Simulation summary

NiFeMn (P3m1), under uniaxial strain of -2.25% in the [0001] direction | PBEsol | a: 2.438 Å | length of lattice vector c: 5.844 Å | theoretical density: 9.358 g/cc | mean distance to the closest neighbouring atom: 2.357 Å | min. Ni–1NN distance: 2.438 Å | d_max from Ni to its first coordination shell: 2.448 Å
GaFe₂Mg₂Ca (P2₁/m) | PBE | a: 6.578 Å | b lattice parameter: 5.279 Å | length of lattice vector c: 6.685 Å | β (conventional cell): 93.80 deg
VTi₂Li₃O₆ (C2/m) | PBE+U | a: 13.10 Å | b lattice parameter: 2.923 Å | length of lattice vector c: 6.059 Å | β (conventional cell): 104.2 deg
HfSiC₂ (P3m1) | PBEsol | a: 3.354 Å | length of lattice vector c: 5.318 Å | theoretical density: 7.390 g/cc | mean distance to the closest neighbouring atom: 1.945 Å | min. Hf–1NN distance: 2.071 Å | d_max from Hf to its first coordination shell: 2.226 Å
InScY₆N₈ (P2/m), +0.5% (001) biaxial strain | PBE | a: 5.977 Å | b lattice parameter: 3.442 Å | length of lattice vector c: 11.23 Å | theoretical density: 5.873 g/cc | mean distance to the closest neighbouring atom: 2.401 Å | min. N–1NN distance: 2.346 Å
HgCd₅Se₅Te (P3m1) | PBEsol | a: 4.360 Å | length of lattice vector c: 21.40 Å | theoretical density: 6.060 g/cc | mean distance to the closest neighbouring atom: 2.656 Å
Au₂Na₄SbAs (Amm2), -0.75% (100) biaxial strain | PBE | a: 5.986 Å | b lattice parameter: 9.091 Å | length of lattice vector c: 7.260 Å | theoretical density: 5.739 g/cc | mean distance to the closest neighbouring atom: 2.816 Å | min. Au–1NN distance: 2.527 Å
Cu₃CoW₂Ti₂ (I4mm) | PBE | a: 4.407 Å | length of lattice vector c: 11.52 Å | theoretical density: 10.58 g/cc | mean distance to the closest neighbouring atom: 2.547 Å
21R-SiC, under uniaxial strain of -0.75% in the [0001] direction | PBEsol | a: 3.083 Å | length of lattice vector c: 52.50 Å | theoretical density: 3.236 g/cc | mean distance to the closest neighbouring atom: 1.881 Å | min. C–1NN distance: 1.879 Å | d_max from C to its first coordination shell: 1.886 Å; vs experiment: unstrained SiC (21R (ccchcch stacking), R3m): a = 3.073, c = 52.78 Å (hexagonal axes); unstrained SiC (6H, P63mc): density 3.21 g/cm³ (calculated from cell, X-ray)
TlGaSeTe (P-6m2) | PBE+D3(BJ) | a: 4.126 Å | length of lattice vector c: 16.39 Å | theoretical density: 6.610 g/cc | mean distance to the closest neighbouring atom: 2.650 Å | min. Tl–1NN distance: 2.727 Å | d_max from Tl to its first coordination shell: 2.856 Å
TiO2-II (Pbcn), -1.5% biaxial strain in the (001) plane | PBEsol | a: 4.470 Å | b lattice parameter: 5.418 Å | length of lattice vector c: 4.951 Å | theoretical density: 4.424 g/cc | mean distance to the closest neighbouring atom: 1.867 Å | min. O–1NN distance: 1.867 Å; vs experiment: TiO2 (Pbcn): a = 4.531, b = 5.501, c = 4.906 Å (powder, on the paper's own axes); unstrained TiO2 (columbite TiO2-II, Pbcn): density 4.33 g/cm³
AlBP₂ (P3m1), -1% (0001) biaxial strain | r2SCAN | a: 3.473 Å | length of lattice vector c: 17.99 Å | theoretical density: 2.644 g/cc | mean distance to the closest neighbouring atom: 2.093 Å | min. B–1NN distance: 1.980 Å | d_max from B to its first coordination shell: 2.103 Å
Os₂ZrMgC₄ (P4mm), +1% (110) biaxial strain | PBE | a: 3.669 Å | length of lattice vector c: 7.369 Å | theoretical density: 9.108 g/cc | mean distance to the closest neighbouring atom: 1.783 Å | min. Mg–1NN distance: 2.144 Å | d_max from Mg to its first coordination shell: 2.144 Å
NbTaCN (Pmm2), +1.2% (010) biaxial strain | PBEsol | a: 2.886 Å | b lattice parameter: 2.956 Å | length of lattice vector c: 5.222 Å | theoretical density: 11.18 g/cc | mean distance to the closest neighbouring atom: 2.233 Å | min. N–1NN distance: 2.236 Å
CsAuCuI3 (Ama2) | PBE | a: 6.186 Å | b lattice parameter: 14.32 Å | length of lattice vector c: 10.65 Å | theoretical density: 5.451 g/cc | mean distance to the closest neighbouring atom: 2.928 Å
Zr₂SrBaS₆ (P-6m2), external pressure of 4 GPa | PBE | a: 6.660 Å | length of lattice vector c: 6.096 Å | theoretical density: 4.253 g/cc | mean distance to the closest neighbouring atom: 2.694 Å | min. S–1NN distance: 2.534 Å | d_max from S to its first coordination shell: 2.536 Å